NbOTe [Cmmm], on the lattice of NbOSe by DFT-PBEsol -> nearest-neighbor distance averaged over all atoms 2.210 Å, average nearest-neighbor distance at the 3-coordinate Te site 2.562 Å
willemite-II silicon nitride, uniaxial strain ∥ [111]: +2%, transverse dimensions constant by GFN1-xTB (tight binding) -> E_strain 4.950 meV per atom, uniaxial stress (tension positive) 7.487 GPa
ZnFe₃ [Pm3̄m] by DFT-PBEsol -> lowest Γ-point phonon frequency excluding acoustic modes (imaginary reported as negative) 204.1 cm⁻¹
TiZrHf₂S₈ [P2/m], uniaxial strain ∥ [010]: +4.5%, transverse dimensions constant by PBE+D3(BJ) -> nearest-neighbor distance averaged over all atoms 2.502 Å, shortest Zr nearest-neighbour distance 2.558 Å, maximum first-shell Zr–neighbour separation r_max 2.574 Å
3C-silver by DFT-PBE -> calculated density 10.06 g/cm3, nearest-neighbor distance averaged over all atoms 2.931 Å, unit-cell edge length a 4.146 Å, average nearest-neighbor distance at the 12-coordinate Ag site 2.931 Å [measured: density = 10.5 g/cm³ (pure), a = 4.08 Å (photographic X-ray diffraction)]
HgCdTe₂ [P3m1] by PET-OMat-S (machine-learned potential) -> K0 31 GPa
SnZnMgO₄ [Imma], (001)-plane biaxial strain: +1.6% by DFT-PBEsol -> E_strain 2.386 meV per atom, average in-plane stress (tensile positive) 2.163 GPa
PbZrBa₂O₆ [P4/mmm] by SevenNet-l3i5 (machine-learned potential) -> elastic stiffness coefficient c44 65.53 GPa